DFT results

Pb3Sn2S5 (#12) by r2SCAN -> volume 26 Å³ per atom
InGaScAlO6 (#8) by PBE -> mean distance from Al to its 4 nearest neighbours 1.933 Å, mean distance from Sc to its 4 nearest neighbours 1.973 Å
TaW3S7Se (P3m1), neutral S-on-W antisite (site 1 of 3), 36-atom cell, from the pure elements by SevenNet-0 (machine-learned potential) (remark: doubtful: it includes the strain energy of another functional's geometry) -> formation energy 4.8 eV
ordered Ge0.5Sn0.5O2(1 0 0) surface (#65), 9.8 Å film by HSE06@PBE -> ionization potential 9.1 eV
sodium lanthanum oxide(1 1 0) surface (#141), 6.8 Å film by PBE+rVV10L -> ionization potential 3.7 eV
WPb2(0001) surface (#180), 10.2 Å film by PBE -> density of states within about 0.2 eV of the Fermi level 0.915 states/eV per atom
CdSiS3 (#156), nanosheet, 2 layers by LDA -> density of states at the Fermi level 0.307 states/eV per atom
alpha-gallium oxide(0001) surface (#167), 9.0 Å film by PBEsol -> ionization potential 7.0 eV
L12 Ni3Ga(1 1 1) surface, 4.1 Å film by PBE -> net magnetic moment 0.3 μB per atom
tetragonal strontium titanate(1 0 0) surface, 11.0 Å film by LDA -> ionization potential 6.6 eV [measured: SrTiO3 (cubic perovskite, Pm-3m): ionisation energy 7.5 eV ((001) face, photoelectron spectroscopy)]
ordered In0.5Ga0.5Se (#6), nanosheet, 1 layer by PBE+D3(BJ) -> mean distance to the nearest neighbour 2.531 Å, height between the outermost atoms 5.265 Å, lattice constant a 3.890 Å, lattice constant b 13.50 Å
FeCoPtNi (#99) by PET-OMat-S (machine-learned potential) -> bulk modulus 186 GPa
ordered Mg0.875Zn0.125O (#10) by HSE06@PBE -> calculated widest gap near the Fermi level 5.482 eV, calculated gap between filled and empty levels 5.482 eV
WMo (Cmmm), (010) surface, 4.5 Å film by r2SCAN -> work function 4.6 eV
Ga6P3Sb2As(1 0 0) surface (#5), 18.4 Å film by PBE -> surface energy 0.5 J/m²
Al3P2As (Imm2), (010) surface, 5.9 Å film by TPSS (remark: doubtful: it includes the strain energy of another functional's geometry) -> surface energy 1.0 J/m²
GeSi3C3Sn(11-20) surface (#156), 8.3 Å film by revPBE -> electron affinity 4.1 eV
Zn2SnSiO6 (#146) by rigid-ion Morse (force field) -> volume 10 Å³ per atom
TiMo3N4 (P-3m1) by LDA -> elastic constant C33 808.6 GPa, elastic constant C44 241.7 GPa
HfTiNi2Sn2(1 1 0) surface (#31), 3.8 Å film by PBE -> electron affinity 4.1 eV
CdMgZn2Se2Te2 (Cmm2) by r2SCAN -> mean electron effective mass 0.13 electron masses
diamond cubic Si (Fd-3m), (110) surface, 13.6 Å film, hydrogen-capped by LDA -> electron affinity 3.8 eV
Cd3HgZnTe5(0 1 0) surface (#8), 6.8 Å film by HSE06@PBE -> ionization potential 5.6 eV
PbSnSSe(11-20) surface (#160), 6.4 Å film by PBE -> ionization potential 4.4 eV
alpha-CdSO4 (Pmn21), (100) surface, 13.1 Å film by HSE06@PBE -> calculated smallest direct gap 4.946 eV
corundum-type titanium(III) oxide(0001) surface, 4.6 Å film by r2SCAN -> work function 3.1 eV [measured: Ti2O3 (R-3c): work function 3.9 eV (single crystal, (10-12) face, UHV cleaved)]
WMoS2Se2 (#6) by r²SCAN+rVV10 -> hole mass (harmonic mean over directions) 0.796 m_e
TaZrCu(1 0 0) surface (#107), 7.2 Å film by r²SCAN+SOC -> density of states within about 0.2 eV of the Fermi level 0.975 states/eV per atom
monoclinic dicopper tin trisulfide(0 1 0) surface, 11.4 Å film by PBEsol -> mean distance to the nearest neighbour 2.276 Å, distance between the film's outermost nuclei 9.863 Å, shortest distance between two atoms 2.191 Å
Mn2VSbTe5 (#156), nanosheet, 2 layers by LDA -> density of states within about 0.2 eV of the Fermi level 0.701 states/eV per atom, spin polarisation near the Fermi level 45.22 %, largest spin moment on one atom 4.129 μB
Ti2SeS (Imm2), Nb substituting for Ti, 1 in 16 by PET-OMAD-S (machine-learned potential) -> substitution energy 1.0 eV
HfZrTiN3 (#156), neutral Hf vacancy, 24-atom cell by PBEsol -> mean outward shift of the defect site's first shell of neighbours 0.083 Å, largest shift of a host atom 0.114 Å